Simulation summary

Zr<sub>2</sub>LaNaO<sub>6</sub> (Fm-3m, No. 225) by GGA-PBEsol -> E<sub>f</sub> -3.13 eV atom⁻¹
ferberite (WFeO<sub>4</sub>) (P2/c, No. 13), -1.6% [001] uniaxial strain by GGA-PBE -> mean atomic volume 11.2 Å^3/atom; vs measured: unstrained WFeO4 (P2/c): volume 11.25 Å³/atom (diffraction)
delafossite InCuO<sub>2</sub> (R-3m, No. 166) by r²SCAN -> E<sub>f</sub> -1.33 eV atom⁻¹
ZrHfSr<sub>2</sub>O<sub>6</sub> (P4/mbm, No. 127) by LDA -> E<sub>f</sub> -3.92 eV atom⁻¹
GaIn<sub>3</sub>O<sub>6</sub> (R3, No. 146), +1.5% shear deformation between [11-20] and [0001] by GGA-PBE -> average nearest-neighbor distance 2.075 Å, shortest Ga–neighbor distance in the first coordination shell 1.993 Å, first-shell Ga bond distance (max.) 2.136 Å
RuTiBa<sub>2</sub>O<sub>6</sub> (P4/mmm, No. 123), -1.5% biaxial strain in (001), no Poisson relaxation by GGA-PBEsol (remark: doubtful) -> total magnetic moment per atom 0.02 μ_B/atom
AgCoVY (Amm2, No. 38) by GGA-PBEsol -> density of electronic states g(E) within roughly 0.2 eV on either side of the Fermi level 0.680 states/eV per atom, avg. Fermi velocity v<sub>F</sub> 1.962 10⁵ m/s
beta-SiC by r²SCAN (remark: doubtful) -> VRH Poisson's ratio 0.154, aggregate compressional wave velocity V<sub>P</sub> 12.45 km s⁻¹; vs measured: Poisson's ratio 0.19 (β), longitudinal speed of sound 11.2 km/s (cubic)